Calculated properties

| Formula | Symmetry | Method | Calculated energy gap [eV] | experiment |
|---|---|---|---|---|
| HgAu7TcSb7F48 | P-1, triclinic | r²SCAN+rVV10 | 0.8 | - |
| Bi23MoSe30S6 | Cm, monoclinic | HSE06 | 0.4 | - |
| lithium orthovanadate | I-43m, cubic | r²SCAN+U | 2.9 | Li3VO4 (Pmn21): optical gap 3.87 eV (single crystal, UV-visible transmission edge) |
| Ca5V3O13 | P-3, trigonal | r²SCAN+U | 2.7 | - |
| CsSiB2 | I4/mmm, tetragonal | HSE06 | 0.7 | - |
| Ti2WB7 | R-3m | r2SCAN | 0.0 | - |
| Sr4Mg3NiO4 | P-4m2, tetragonal | r²SCAN+rVV10 | 0.0 | - |
| LiAl5Te4 | I-4, tetragonal | G0W0 with spin-orbit coupling | 2.1 | - |